Calculated properties

[HSE] orthorhombic Zr4MgN5 in Immm, -1.5% equibiaxial strain in (001): calculated Eg = 0.00 eV
[r²SCAN] tetragonal ZnCo2Gd3 in P4/mmm, at the lattice parameters of Lu3Co2Zn: net magnetization = 3.81 μB/atom
[GGA-PBEsol] cubic AlFeRuCr in F-43m: cell volume per atom = 12.0 Å³ per atom
[LDA] cubic PbNiLuLi in F-43m, +1% equibiaxial strain in (001) (remark: doubtful: the gap is so narrow that the bands may be inverted): conduction-band effective mass = 0.64 m0
[BEEF-vdW] orthorhombic Ag3RhLa4 in Pmm2: density of states within about 0.2 eV of the Fermi energy = 1.003 states/eV per atom
[rev-vdW-DF2] trigonal GeSb4Se7 in P-3m1, +0.5% uniaxial strain parallel to [1-100]: strain energy = 0.135 meV/atom, uniaxial normal stress (compression negative) = 0.343 GPa
[r2SCAN+D3(BJ)] triclinic C5H5NO3 in P-1: calculated Eg (direct) = 3.820 eV
[TPSS] hexagonal Rh6YGe4 in P-6m2: density of states within about 0.4 eV of the Fermi energy = 0.429 states/eV per atom
[GGA-PBEsol] AuAg2Sn4 in C2/m, -3% biaxial strain in the (001) plane: cell volume per atom = 22.3 Å³ per atom
[LDA] cubic AuFe4Mo in F-43m (remark: doubtful): density of states within about 0.2 eV of the Fermi energy = 0.990 states/eV per atom, electron spin polarization in an energy window around EF = -30.21 %, max. atomic spin moment ms = 1.530 μB
[HSE] LaCeCu2Sn2 in P-6m2 (remark: doubtful): ΔEf = -0.84 eV/atom
[r²SCAN] rhombohedral BeCd7S7Se in R3m: theoretical density = 4.668 g/cm³, nearest-neighbor distance averaged over all atoms = 2.467 Å, unit cell dimension a = 4.092 Å, c-axis lattice parameter = 80.88 Å, mean bond length between the Be site and its 4 nearest neighbours = 2.352 Å
[r2SCAN+D3(BJ)] monoclinic Ti3ZrSe12 in Cm, +1% strain along [100], no Poisson relaxation: strain energy = 0.536 meV/atom, uniaxial normal stress (compression negative) = 0.921 GPa
[r²SCAN] orthorhombic CaS2 (calcium disulfide) in Pna2_1: cell volume per atom = 22.7 Å³ per atom
[vdW-DF] monoclinic CoSr2B2O6 in C2/m, +3% equibiaxial strain in (001) (remark: doubtful: the run may have ended in a false, metastable or unconverged electronic or spin state): density of states within about 0.4 eV of the Fermi energy = 0.327 states/eV per atom, electron spin polarization in an energy window around EF = -95.09 %
[PET-OMat-S (machine-learned potential)] monoclinic Sc4GeAsTe2 in P2/m: K0 = 70 GPa
[MACE-MPA-0 (machine-learned potential)] alpha-gallium oxide, -1.2% equibiaxial strain in (10-10): cell volume per atom = 9.8 Å³ per atom [experiment: unstrained Ga2O3 (C2/m): volume = 10.44 Å³/atom (273 K, diffraction)]
[GGA-PBEsol] tetragonal Zn2CuCaSe4 in I-42m: ΔEf = -0.69 eV/atom
[LDA] monoclinic Be2SnCdTe4 in C2: cell volume per atom = 26.5 Å³ per atom
[GGA-PBEsol] MgLa3S in Pmmm: Debye temperature from elastic wave velocities = 189.3 K
[MACE-MPA-0+D3(BJ) (machine-learned potential)] orthorhombic NbLu3O7 in Pnma: lowest optical-branch frequency at the BZ center (negative for an imaginary mode) = 33.68 cm^-1
[GGA-PBEsol] IrPd7 in Fm-3m (remark: without LO-TO splitting): highest phonon wavenumber at q = 0 (without LO–TO splitting) = 240 cm^-1
[SevenNet-0 (machine-learned potential)] HfCuF6 in R-3: lowest optical-branch frequency at the BZ center (negative for an imaginary mode) = 45.54 cm^-1
[SCAN+rVV10] rhombohedral ScKSSe in R3m: ΔEf = -1.97 eV/atom
[PET-MAD-S 1.6 (machine-learned potential)] tetragonal GaTlLi2Se4 in I-42m: K0 = 37 GPa
[mBEEF] trigonal CuSrO6I in P312: density of states within about 0.4 eV of the Fermi energy = 0.552 states/eV per atom
[PET-MAD-S 1.6 (machine-learned potential)] tetragonal Y3O4At in P4/mmm: GH = 41.85 GPa, VRH Young's modulus = 104.6 GPa, single-crystal elastic constant C11 = 200.1 GPa, single-crystal elastic constant C12 = 63.90 GPa, single-crystal elastic constant C13 = 17.15 GPa, single-crystal elastic constant C33 = 93.20 GPa
[MEAM (force field)] rhombohedral NiCoFe5 in R3m: single-crystal elastic constant C44 = 45.14 GPa, ν_VRH = 0.363, longitudinal acoustic velocity (polycrystalline average) = 5.615 km s⁻¹, transverse elastic wave velocity in the polycrystal = 2.601 km s⁻¹, Debye temperature from elastic wave velocities = 385.7 K
[HSE] LaPd2Al2 in P4/nmm: calculated Eg = 0.00 eV
[r²SCAN] trigonal Mo4Cr2Nb3 in P-3m1, at the lattice parameters of Nb3W2Mo4: nearest-neighbor distance averaged over all atoms = 2.733 Å, mean bond length between the Cr site and its 14 nearest neighbours = 2.949 Å
[r²SCAN] AlB2-type hafnium diboride in P6/mmm: lowest optical-branch frequency at the BZ center (negative for an imaginary mode) = 447.5 cm^-1
[r²SCAN] orthorhombic Cu3Au4Pt in Pmmm, at the lattice parameters of NiAu4Cu3: calculated Eg = 0.00 eV